Simulation summary

Within vdW-DF-cx, MgPbGe$_2$Cl$_{14}$ in P$\bar{3}$1c is found to have an average volume per atom of 30.8 Å³ per atom.
Within DFT-r2SCAN, TiPt2 in I4/mmm is found to have an average volume per atom of 15.6 Å³ per atom.
Within r²SCAN+rVV10, rubidium tetrachloroplatinate(II) in P4/mmm is found to have an average volume per atom of 31.1 Å³ per atom.
Within DFT-r2SCAN, Ru$_2$Y$_2$I in P$\bar{6}$m2 is found to have an average volume per atom of 26.5 Å³ per atom.
CoVAs in Pnma was studied in DFT-r2SCAN, where its average volume per atom equals 12.9 Å³ per atom.
Pd$_2$LuGe$_2$ in I4/mmm was studied in r²SCAN+rVV10, where its average volume per atom equals 17.5 Å³ per atom.
CaScO$_4$B in Pnma was studied in DFT-r2SCAN, where its average volume per atom equals 11.5 Å³ per atom. In the lab, it shows a volume of 11.65 Å³/atom (296 K, diffraction).
Within DFT-r2SCAN, RhAgF$_4$ in P2$_1$/c is found to have an average volume per atom of 13.5 Å³ per atom.
Within r²SCAN+rVV10, Sn$_{17}$PdSe$_{36}$ in P$\bar{3}$m1 is found to have an average volume per atom of 26.1 Å³ per atom.
Within r²SCAN+rVV10, ZrHf in Pmma is found to have an average volume per atom of 22.7 Å³ per atom.
Within r²SCAN+rVV10, MgCaCs$_2$Cl$_6$ in Fm$\bar{3}$m is found to have an average volume per atom of 28.0 Å³ per atom.
V9Pt in P4/mmm was studied in DFT-PBE, where its average volume per atom equals 13.6 Å³ per atom.
InLi$_3$K$_2$S$_4$ in Ibam was studied in DFT-r2SCAN, where its average volume per atom equals 22.4 Å³ per atom.
Y2WO6 in P-421m was studied in DFT-r2SCAN, where its average volume per atom equals 12.9 Å³ per atom. Experiment gives Y2WO6 (P212121) a volume of 13.01 Å³/atom (diffraction).
Within DFT-r2SCAN, PtLaCaGe in Amm2 is found to have an average volume per atom of 25.2 Å³ per atom.
Fe$_2$CuS$_6$ in P2$_1$/c was studied in r²SCAN+rVV10, where its average volume per atom equals 14.3 Å³ per atom.